First-principles data

AuAgSn (space group Imm2) was studied in HSE06 hybrid DFT (remark: doubtful: it relaxed to a cell whose proportions differ from the given one's by over 8%), where its density of states within about 0.4 eV of the Fermi level equals 0.277 states/eV per atom and its highest zone-centre vibration of the computed cell equals 160.2 cm⁻¹.

In experiments on unstrained Li2CdSnS4 (Pmn21), the volume is 22.48 Å³/atom (296 K, diffraction). Within MACE-MPA-0+D3(BJ) (machine-learned potential), Li2CdSnS4 (space group I-42m) (+3% biaxial strain in the (001) plane) is found to have a volume of 22.2 Å³/atom.

VNbMoP3 (space group R3) (+0.8% isotropic strain within the (0001) plane) was studied in r2SCAN meta-GGA, where its strain normal to the (0001) plane equals -0.589 %.

Within optB86b-vdW, TaIr5 (space group C2/m) is found to have a density of states within about 0.2 eV of the Fermi level of 0.873 states/eV per atom.

Within BEEF-vdW, Ni2In (space group Fd-3m) is found to have a density of states within about 0.2 eV of the Fermi level of 1.350 states/eV per atom, a shear modulus (Hill average) of 27.49 GPa, a Young's modulus (Hill average) of 76.77 GPa, an elastic constant C11 of 156.7 GPa, an elastic constant C12 of 106.6 GPa and an elastic constant C44 of 29.27 GPa.

Sc3Ir2In (space group P4/mmm) was studied in DFT (PBEsol) (remark: doubtful), where its electrons' mean free path at 300 K equals 11.76 nm.

In the lab, CdF2 (Fm-3m) shows a refractive index of 1.562 (at 589 nm). In the lab, CdF2 (fluorite, Fm-3m) shows an electronic permittivity of 2.4. cadmium(II) fluoride (space group Pnma) was studied in DFT (PBEsol), where its mean electronic relative permittivity equals 3.159 and its long-wavelength refractive index (mean over directions) equals 1.777.

PtLiAgSb (space group F-43m) was studied in HSE06 hybrid DFT (remark: without LO-TO splitting), where its highest zone-center phonon frequency equals 295 cm-1.

Within DFT (PBEsol), YZrZn2 (space group P4/mmm) is found to have a phonon-limited resistivity at 300 K of 60.9 μΩ cm.

Within r²SCAN+rVV10, Ga7AlS8 (space group P3m1) is found to have a volume of 21.6 Å³/atom.

Mg5ZnTe2SSe3 (space group P1) was studied in DFT (PBEsol), where its volume equals 26.9 Å³/atom.

Within HSE06 hybrid DFT, NbWB (space group Cmcm) is found to have a formation energy of -0.61 eV/atom.

Within DFT (PBEsol), ScCoIr2B2 (space group Cccm) (+2% isotropic strain within the (010) plane) (remark: without LO-TO splitting) is found to have a highest zone-center phonon frequency of 769 cm-1.

Within DFT (PBEsol), BeCdO2 (space group Pmc21) (remark: without LO-TO splitting) is found to have a highest zone-center phonon frequency of 786 cm-1.

In2TaAsO8 (space group Cmmm) (on the lattice of Ga2TaAsO8) was studied in DFT (PBEsol) (remark: without LO-TO splitting), where its highest zone-center phonon frequency equals 970 cm-1.

Ca2ZnPAs (space group Cmc21) was studied in DFT (PBEsol), where its mean electron effective mass equals 0.32 m_e.